Calculated properties

| crystal | symmetry | case | functional | remark | result | observed |
|---|---|---|---|---|---|---|
| PtSeTe | P3m1 | - | r2SCAN+D3(BJ) | - | volume 22.4 Å³/atom | - |
| SnSi₃C₄ | Pmm2 | - | DFT (PBEsol) | - | lowest q = 0 optical phonon frequency ν_opt (minus sign if imaginary) 167.4 1/cm | - |
| Co₁₁Ti₅ | P4mm | - | MEAM (force field) | without LO-TO splitting | highest Γ-point phonon frequency 353 1/cm | - |
| NiPdGeSi | Pmc2₁ | - | DFT (PBE) | doubtful: it includes the strain energy of another functional's geometry | ΔHf -0.41 eV atom⁻¹ | - |
| MoSSe | P6̄m2 | -1.5% uniaxial strain along [11-20] | HSEsol | - | computed direct band gap 1.510 eV | - |
| MoS₂ | - | isolated sheet, -0.8% uniaxial strain in its plane, at right angles to a shortest lattice vector | non-SCC DFTB+LJ (tight binding) | - | strain energy 0.864 meV/atom; 2D uniaxial stress σ (positive in tension) -1.099 N/m | - |
| ZrHfO₄ | P4̄m2 | -1% uniaxial strain along [001] | DFT (PBEsol) | - | total (electronic + ionic) dielectric constant 50.0 | Hf0.5Zr0.5O2 (alloy): static permittivity 61 (10 nm film, 1 kHz, zero bias, oxygen-deficient (0.1 s ozone dose), mixed orthorhombic/tetragonal, small-signal capacitance) |
| ZnPb3 | P63/mmc | - | DFT (PBE) | - | volume 28.6 Å³/atom | - |
| NiRb₂Te₂ | Immm | +1.5% shear strain between [100] and [010] | DFT (PBE) | - | lowest q = 0 optical phonon frequency ν_opt (minus sign if imaginary) 39.80 1/cm | - |
| SnGeSiS₆ | Cc | - | DFT (r2SCAN) | - | a 12.88 Å; b-axis length 12.90 Å; unit-cell parameter c 5.927 Å; theoretical density 3.093 g/cm3; average distance from each atom to its closest neighbor 2.195 Å; angle between the a and c axes of the conventional cell 116.1 deg | - |
| face-centered cubic Re | - | - | EAM (force field) | - | longitudinal acoustic velocity (polycrystalline average) 5.301 km s⁻¹; transverse acoustic velocity vT in polycrystalline form 2.780 km s⁻¹; ΘD (elastic) 377.0 K | Re (P63/mmc): longitudinal speed of sound 5.3 km/s (polycrystal), Debye temperature 415 K (calorimetric, low-temperature specific heat); Re (hcp, P63/mmc): transverse speed of sound 2930 m/s |
| Mn₂SSe | R3̄m | +4.5% biaxial strain in the (0001) plane | DFT (PBE) | - | highest spin moment of any atom 4.178 μ_B; strain energy 27.45 meV/atom; average in-plane stress (tensile positive) 5.221 GPa | - |